| Formula | Space group | Case | Functional | Calculated band gap [eV] | lab value |
|---|---|---|---|---|---|
| GaPSSe3 | P1, #1 | - | DFT-HSE06 | 2.60 | - |
| MgGa2Se2Te2 | C2, #5 | - | vdW-DF-cx | 1.46 | - |
| scheelite-type ScVO4 | I41/a | -2% biaxial strain in the (110) plane | DD-RSH-CAM | 4.75 | unstrained ScVO4 (I41/amd): optical gap = 3.49 eV (77 K, lowest band of the luminescence excitation spectrum) |
| Mg4Pt2GaSi | P-6m2 | - | HISS | 0.00 | - |
| Ti2Co2Ag | Immm, #71 | - | DFT (LDA) | 0.00 | - |
| Ti6CN5 | P-3m1, #164 | - | r2SCAN+SOC | 0.00 | - |
| BaAsF | Cmcm, #63 | -2% (001) biaxial strain | DFT-HSE06 | 0.00 | - |
| TiP-type ZrAs | P63/mmc, #194 | initially P63/mmc | HSE03+SOC | 0.00 | band gap = 0 eV (metallic, no gap) |